Computed values

At the DFT-PBE level, Sr$_3$Hf$_3$Al$_{16}$ (space group C2/m) ((001) plane strained biaxially by -3%) shows an a-axis length of 27.02 Å, a unit-cell edge length b of 4.357 Å, a unit-cell edge length c of 7.625 Å, a crystallographic density D$_x$ of 4.568 g/cm3, a mean nearest-neighbour (NN) spacing of 2.682 Å and a minimum first-shell coordination distance d$_{min}$ of Al of 2.492 Å.

According to DFT-PBE, 2H-ZnS has an a-axis length of 3.846 Å, a unit-cell edge length c of 6.308 Å, a crystallographic density D$_x$ of 4.004 g/cm3, a mean nearest-neighbour (NN) spacing of 2.357 Å, a minimum first-shell coordination distance d$_{min}$ of Zn of 2.357 Å and a longest Zn–neighbour distance in the first coordination sphere of 2.362 Å. Experimentally, it has a = 3.81, c = 6.23 Å (wurtzite) and a density of 4.09 g/cm³ (wurtzite 2H, X-ray density).

At the DFT-r2SCAN level, Si$_2$GeO$_6$ (space group C222) ((001) plane strained biaxially by +1%) shows an a-axis length of 5.171 Å, a unit-cell edge length b of 9.114 Å, a unit-cell edge length c of 5.587 Å, a crystallographic density D$_x$ of 2.835 g/cm3, a mean nearest-neighbour (NN) spacing of 1.625 Å and a minimum first-shell coordination distance d$_{min}$ of Ge of 1.729 Å.

According to DFT-r2SCAN, TiSiC$_2$ (space group P3m1) ([1$\bar{1}$00] axis strained uniaxially by +3%) has an a-axis length of 3.257 Å, a unit-cell edge length c of 10.54 Å, a crystallographic density D$_x$ of 3.491 g/cm3, a mean nearest-neighbour (NN) spacing of 1.941 Å, a minimum first-shell coordination distance d$_{min}$ of Si of 1.888 Å and a longest Si–neighbour distance in the first coordination sphere of 1.980 Å.

According to DFT-PBE, Sr2PdZnSi6 (space group Cm) (under an applied pressure of 5 GPa) has an a-axis length of 10.65 Å, a unit-cell edge length b of 4.319 Å, a unit-cell edge length c of 8.555 Å, a crystallographic density D$_x$ of 4.743 g/cm3, a mean nearest-neighbour (NN) spacing of 2.585 Å and a minimum first-shell coordination distance d$_{min}$ of Si of 2.416 Å.

At the DFT-PBE level, Ni$_5$In$_2$As (space group Pbam) shows an a-axis length of 5.260 Å, a unit-cell edge length b of 10.21 Å and a unit-cell edge length c of 4.095 Å.

At the PBE+U level, Li$_2$Mn$_2$BiO$_6$ (space group C2/m) shows an a-axis length of 5.756 Å, a unit-cell edge length b of 9.318 Å, a unit-cell edge length c of 5.472 Å and a β (conventional cell) of 110.4 deg.

At the DFT-PBE level, GeCTe$_4$ (space group C2) (P = 1 GPa) shows an a-axis length of 12.01 Å, a unit-cell edge length b of 6.526 Å, a unit-cell edge length c of 10.68 Å, a crystallographic density D$_x$ of 5.090 g/cm3, a mean nearest-neighbour (NN) spacing of 2.332 Å and a minimum first-shell coordination distance d$_{min}$ of Ge of 2.619 Å.

According to DFT-PBEsol, ordered Hf$_{0.5}$Zr$_{0.5}$ (space group P$\bar{6}$m2) ((0001) plane strained biaxially by +3%) has an a-axis length of 3.263 Å, a unit-cell edge length c of 4.952 Å, a crystallographic density D$_x$ of 9.811 g/cm3, a mean nearest-neighbour (NN) spacing of 3.111 Å, a minimum first-shell coordination distance d$_{min}$ of Zr of 3.111 Å and a longest Zr–neighbour distance in the first coordination sphere of 3.263 Å.

According to DFT-PBEsol, ordered ZnS$_{0.75}$Se$_{0.25}$ (space group P3m1) (P = 1.5 GPa) has an a-axis length of 3.810 Å, a unit-cell edge length c of 12.49 Å, a crystallographic density D$_x$ of 4.617 g/cm3, a mean nearest-neighbour (NN) spacing of 2.319 Å, a minimum first-shell coordination distance d$_{min}$ of S of 2.302 Å and a longest S–neighbour distance in the first coordination sphere of 2.323 Å.

According to DFT-PBEsol, matlockite-type SmOCl has an a-axis length of 3.918 Å, a unit-cell edge length c of 6.708 Å, a crystallographic density D$_x$ of 6.510 g/cm3, a mean nearest-neighbour (NN) spacing of 2.540 Å, a minimum first-shell coordination distance d$_{min}$ of Sm of 2.282 Å and a longest Sm–neighbour distance in the first coordination sphere of 2.282 Å. Experimentally, it has a = 3.982, c = 6.721 Å (diffraction).

According to DFT-PBE, MgZn$_6$O$_7$ (space group Cm) ((001) plane strained biaxially by +1%) has an a-axis length of 10.95 Å, a unit-cell edge length b of 3.308 Å, a unit-cell edge length c of 9.656 Å, a crystallographic density D$_x$ of 5.037 g/cm3, a mean nearest-neighbour (NN) spacing of 2.002 Å and a minimum first-shell coordination distance d$_{min}$ of O of 1.987 Å.

According to DFT-PBEsol, ordered Sc$_{0.25}$In$_{0.25}$Al$_{0.5}$N (space group Pm) has an a-axis length of 5.136 Å, a unit-cell edge length b of 3.292 Å, a unit-cell edge length c of 5.875 Å, a crystallographic density D$_x$ of 4.510 g/cm3, a mean nearest-neighbour (NN) spacing of 1.944 Å and a β (conventional cell) of 90.20 deg.

At the DFT-PBE level, BiSbO$_4$ (space group P$\bar{4}$m2) (P = 8 GPa) shows an a-axis length of 3.629 Å, a unit-cell edge length c of 5.681 Å, a crystallographic density D$_x$ of 8.762 g/cm3, a mean nearest-neighbour (NN) spacing of 2.172 Å, a minimum first-shell coordination distance d$_{min}$ of Sb of 2.069 Å and a longest Sb–neighbour distance in the first coordination sphere of 2.069 Å.

According to DFT-PBEsol, Ge2N2O (space group Cmc21) (+0.5% biaxial strain in the (001) plane) has an a-axis length of 9.392 Å, a unit-cell edge length b of 5.814 Å, a unit-cell edge length c of 5.124 Å, a crystallographic density D$_x$ of 4.493 g/cm3, a mean nearest-neighbour (NN) spacing of 1.793 Å and a minimum first-shell coordination distance d$_{min}$ of O of 1.770 Å. Measurements on Ge2N2O (Cmc21) find a = 9.312, b = 5.755, c = 5.105 Å (time-of-flight neutron diffraction, on the paper's own axes).

At the DFT-r2SCAN level, HfTi3Si4 (space group P21/m) (-2.25% uniaxial strain along [100]) shows an a-axis length of 4.945 Å, a unit-cell edge length b of 3.683 Å, a unit-cell edge length c of 13.31 Å, a crystallographic density D$_x$ of 5.950 g/cm3, a mean nearest-neighbour (NN) spacing of 2.485 Å and a minimum first-shell coordination distance d$_{min}$ of Ti of 2.546 Å.

At the DFT-PBE level, Mg6Zn2CN (space group P4/mmm) shows an a-axis length of 4.350 Å, a unit-cell edge length c of 8.710 Å, a crystallographic density D$_x$ of 3.049 g/cm3, a mean nearest-neighbour (NN) spacing of 2.339 Å, a minimum first-shell coordination distance d$_{min}$ of N of 2.148 Å and a longest N–neighbour distance in the first coordination sphere of 2.175 Å.

According to DFT-PBE, Ta$_2$O$_5$ (space group Cmmm) ([010] axis strained uniaxially by +2%) has an a-axis length of 3.828 Å, a unit-cell edge length b of 13.41 Å, a unit-cell edge length c of 3.890 Å, a crystallographic density D$_x$ of 7.347 g/cm3, a mean nearest-neighbour (NN) spacing of 1.953 Å and a minimum first-shell coordination distance d$_{min}$ of Ta of 1.929 Å. In the lab, unstrained Ta2O5 (phase not stated) shows a density of 8.2 g/cm³ (printed as specific gravity).

According to PBE+U, Li2MnGaO4 (space group C2) has an a-axis length of 9.832 Å, a unit-cell edge length b of 8.670 Å, a unit-cell edge length c of 5.325 Å and a β (conventional cell) of 96.50 deg.

At the DFT-PBE level, cubic CsPbBr3 (space group Pm-3m) (at 2 GPa) shows an a-axis length of 5.837 Å, a crystallographic density D$_x$ of 4.842 g/cm3, a mean nearest-neighbour (NN) spacing of 3.160 Å, a minimum first-shell coordination distance d$_{min}$ of Pb of 2.918 Å, a longest Pb–neighbour distance in the first coordination sphere of 2.918 Å and a ΔV/V of -8.384 %. In the lab, CsPbBr3 (cubic perovskite, Pm-3m) at ambient pressure shows a = 5.874 Å. In the lab, CsPbBr3 (orthorhombic, Pnma) at ambient pressure shows a density of 4.86 g/cm³.

According to DFT-PBE, ordered In$_{0.2}$Al$_{0.8}$ (space group R$\bar{3}$m) has an a-axis length of 3.005 Å, a unit-cell edge length c of 36.18 Å, a crystallographic density D$_x$ of 3.922 g/cm3 and a mean nearest-neighbour (NN) spacing of 2.860 Å.

According to PBE+U, KCdNiF6 (space group Imma) has an a-axis length of 7.217 Å, a unit-cell edge length b of 7.523 Å and a unit-cell edge length c of 9.795 Å.

According to PBE+D3(BJ), ordered W$_{0.25}$Mo$_{0.75}$S$_{0.75}$Se$_{1.25}$ (space group P3m1) has an a-axis length of 3.229 Å, a unit-cell edge length c of 24.98 Å, a crystallographic density D$_x$ of 7.091 g/cm3, a mean nearest-neighbour (NN) spacing of 2.467 Å, a minimum first-shell coordination distance d$_{min}$ of Se of 2.517 Å and a longest Se–neighbour distance in the first coordination sphere of 2.535 Å.

According to DFT-PBEsol, Ge3Si11 (space group Imm2) (+1.5% uniaxial strain along [100]) has an a-axis length of 3.934 Å, a unit-cell edge length b of 3.873 Å, a unit-cell edge length c of 38.09 Å, a crystallographic density D$_x$ of 3.014 g/cm3, a mean nearest-neighbour (NN) spacing of 2.370 Å and a minimum first-shell coordination distance d$_{min}$ of Si of 2.359 Å.

According to DFT-PBE, Zr$_3$Si$_3$N$_8$ (space group R3) ([0001] axis strained uniaxially by -1%) has an a-axis length of 9.327 Å, a unit-cell edge length c of 6.679 Å, a crystallographic density D$_x$ of 4.653 g/cm3, a mean nearest-neighbour (NN) spacing of 1.812 Å, a minimum first-shell coordination distance d$_{min}$ of Si of 1.712 Å and a longest Si–neighbour distance in the first coordination sphere of 1.838 Å.

At the DFT-PBE level, face-centered cubic Co shows an a-axis length of 3.514 Å, a crystallographic density D$_x$ of 9.020 g/cm3 and a mean nearest-neighbour (NN) spacing of 2.485 Å. Experimentally, it has a = 3.544 Å (β, face-centered cubic, powder, 291 K, annealed at 793-823 K and quenched, X-ray diffraction) and a density of 8.8 g/cm³ (fcc, 298 K).

According to DFT-PBEsol, WGe2SiO8 (space group Cmm2) has an a-axis length of 6.196 Å, a unit-cell edge length b of 6.271 Å, a unit-cell edge length c of 5.980 Å, a crystallographic density D$_x$ of 6.936 g/cm3 and a mean nearest-neighbour (NN) spacing of 1.852 Å.

According to PBE+D3(BJ), Sb$_4$Se$_3$SI$_4$ (space group Pm) ([100] axis strained uniaxially by +1%) has an a-axis length of 8.673 Å, a unit-cell edge length b of 4.092 Å, a unit-cell edge length c of 10.29 Å, a crystallographic density D$_x$ of 5.747 g/cm3, a mean nearest-neighbour (NN) spacing of 2.790 Å and a minimum first-shell coordination distance d$_{min}$ of Se of 2.640 Å.

At the DFT-PBEsol level, wurtzite GaAs (space group P6$_3$mc) ([0001] axis strained uniaxially by +1.2%) shows an a-axis length of 3.982 Å, a unit-cell edge length c of 6.654 Å, a crystallographic density D$_x$ of 5.257 g/cm3, a mean nearest-neighbour (NN) spacing of 2.451 Å, a minimum first-shell coordination distance d$_{min}$ of As of 2.451 Å and a longest As–neighbour distance in the first coordination sphere of 2.477 Å. Experiment gives unstrained GaAs (F-43m) a density of 5.3 g/cm³ (298 K). Experiment gives unstrained GaAs (P63mc) a = 3.989, c = 6.564 Å (powder).

According to DFT-PBEsol, MoP (space group P-6m2) has an a-axis length of 3.209 Å, a unit-cell edge length c of 3.172 Å, a crystallographic density D$_x$ of 7.450 g/cm3, a mean nearest-neighbour (NN) spacing of 2.439 Å, a minimum first-shell coordination distance d$_{min}$ of P of 2.439 Å and a longest P–neighbour distance in the first coordination sphere of 2.439 Å. In the lab, it shows a = 3.23 Å (hP2) and a density of 7.2 g/cm³ (X-ray).

At the PBE+D3(BJ) level, HfZr$_2$TaSe$_8$ (space group P2/m) ([001] axis strained uniaxially by -1.2%) shows an a-axis length of 6.332 Å, a unit-cell edge length b of 3.648 Å, a unit-cell edge length c of 11.97 Å, a crystallographic density D$_x$ of 7.048 g/cm3, a mean nearest-neighbour (NN) spacing of 2.646 Å and a minimum first-shell coordination distance d$_{min}$ of Se of 2.611 Å.

At the DFT-PBE level, ordered Sn$_{1.5}$Ge$_{1.5}$N$_4$ (space group Pm) shows an a-axis length of 8.493 Å, a unit-cell edge length b of 3.285 Å, a unit-cell edge length c of 8.539 Å, a crystallographic density D$_x$ of 5.477 g/cm3, a mean nearest-neighbour (NN) spacing of 1.914 Å and a β (conventional cell) of 119.2 deg.